| Compound | Space group | Case | Method | Remark | Result | experiment |
|---|---|---|---|---|---|---|
| Mg5B2 | Pmmm | - | r2SCAN meta-GGA | - | magnetic moment 0.00 μB per atom | - |
| Ba2CuCoN2 | P2_1/c | - | PET-OMat, harmonic, on a structure that the potential relaxed and DFT didn't | - | lowest optical phonon at Γ (negative if imaginary) by a learned potential 29 cm⁻¹; highest phonon at Γ without the LO shift by a learned potential 879 cm⁻¹; lowest phonon among the waves that double the cell (negative if imaginary) by a learned potential 14 cm⁻¹; most imaginary phonon (negative, or 0 if there is none) by a learned potential 0 cm⁻¹; top of the phonon spectrum by a learned potential 879 cm⁻¹; mean phonon frequency by a learned potential 234 cm⁻¹ | - |
| (100) AgSbSe surface | Pnma | - | r2SCAN+rVV10 | - | surface energy 0.36 J/m² | - |
| CuAuSe | Pnma | - | r2SCAN+rVV10 | - | density 9.70 g/cm³; energy above competing phases 14 meV/atom; cohesive energy 3.66 eV/atom; states at Fermi level 0.00 per eV per atom | - |
| KFe2S3 | Cmcm | - | r2SCAN+rVV10 | - | shear modulus 14 GPa; Young's modulus 35 GPa | - |
| Ti5Si3C | P6_3/mcm | - | r2SCAN meta-GGA | - | calculated band gap 0.00 eV | - |
| TaCo2Zn | Fm-3m | - | r2SCAN meta-GGA | - | density 11.76 g/cm³; energy above competing phases -84 meV/atom; cohesive energy 4.94 eV/atom; states at Fermi level 0.27 per eV per atom | - |
| CrTi2O7 | P-3 | - | r2SCAN+rVV10 | - | formation energy -2.66 eV per atom | - |
| (121) CsVWO6 surface | Ima2 | - | r2SCAN meta-GGA | - | surface energy 0.49 J/m² | - |
| CsFeI4 | Pnma | - | r2SCAN+U+rVV10 | - | formation energy -0.79 eV per atom | - |
| (-113) Ca8Ti7SiO24 surface | P-1 | - | r2SCAN meta-GGA | - | ionization energy 6.48 eV | - |
| AgMnVSe4 | Imma | - | r2SCAN+U | - | shear modulus 15 GPa; Young's modulus 42 GPa | - |
| BiNi2TiO6 | R3 | - | r2SCAN+U+rVV10 | - | density 7.04 g/cm³; energy above competing phases 42 meV/atom | - |
| corundum-type Mg4Ta2O9 | P-3c1 | - | r2SCAN meta-GGA | - | bulk modulus 163 GPa | - |
| YBiIrSe5 | P21/m | - | r2SCAN+rVV10 | - | volume 25.5 Å³ per atom | - |
| Pd4H3 | Pm-3m | - | r2SCAN meta-GGA | - | density 10.64 g/cm³; energy above competing phases 38 meV/atom; cohesive energy 3.41 eV/atom; states at Fermi level 0.27 per eV per atom | - |
| (100) FePd2Au surface | I4/mmm | - | r2SCAN meta-GGA | - | work function 4.70 eV | - |
| Cu2FeRh3O7 | P-1 | - | r2SCAN+U | - | largest atomic moment 3.72 μB; magnetisation 0.00 T; lead of parallel spins over the best other order -144 meV per magnetic atom | - |
| calcite-type VBO3 | - | u: 8.1, double counting: following, bands: pbesol, kelvin: 600 | PBEsol+DMFT at 600 K with U = 8.1 eV | - | magnetic ions' share of the states at the poorer edge of the gap by DMFT, taken as 0 if there is no gap or a wide band sets it 89 % | - |
| (CO2)3(Cl2) | R-3c | - | r2SCAN meta-GGA | - | formation energy -1.10 eV per atom | - |
| Cu2O(SeO4) | C2/c | - | r2SCAN+U+rVV10 | - | shear modulus 38 GPa; Young's modulus 101 GPa | - |
| NbO2 | Immm | - | r2SCANh | - | calculated band gap 1.82 eV | NbO2 (I41/a): band gap = 0.88 eV |
| AgGaS2 | I4/mcm | - | r2SCAN meta-GGA | - | volume 20.1 Å³ per atom | AgGaS2 (I-42d): volume = 21.30 Å³/atom (diffraction) |
| Mg2Al4ZrSiN8 | Pm | - | HSE06 hybrid DFT | - | calculated band gap 2.86 eV | - |
| Mg3WO6 | P2_1/c | - | r2SCANh | - | calculated least direct gap 4.53 eV; calculated band gap with spin-orbit coupling 4.43 eV; density 5.79 g/cm³; energy above competing phases 65 meV/atom | - |
| Cu2Ga2TaSe5 | Pm | - | r2SCAN+rVV10 | - | density 6.49 g/cm³; energy above competing phases 115 meV/atom; cohesive energy 4.14 eV/atom; states at Fermi level 0.01 per eV per atom | - |
| FeSnO(BO3) | Pnma | - | r2SCAN+U+rVV10 | - | shear modulus 51 GPa; Young's modulus 128 GPa | - |
| In3MoO6 | Ibca | - | r2SCAN+U | - | magnetic moment 0.00 μB per atom | - |
| MgNb3Fe2Co2Al16 | P4/mmm | double counting: fixed, bands: pbesol, kelvin: 600 | PBEsol+DMFT at 600 K with a fixed double counting, paramagnetic | - | paramagnet's gap by DMFT 0.0 eV; mass enhancement by DMFT 1.24; electronic heat capacity coefficient γ by DMFT, per formula unit 27.1 mJ/(mol K²); paramagnet's largest lasting local moment along one axis by DMFT 0.29 μB; largest instantaneous local moment along one axis by DMFT 1.70 μB | - |
| Ca2Sn | Pnma | - | the RPA on formation and cohesion (on r2SCAN's orbitals) | from white Sn | formation energy by the RPA -0.72 eV per atom | - |
| PtP2 | C2/c | - | r2SCAN+rVV10 | - | formation energy -0.67 eV per atom | - |
| LaCoC2 | Amm2 | - | r2SCAN meta-GGA | - | volume 13.6 Å³ per atom | - |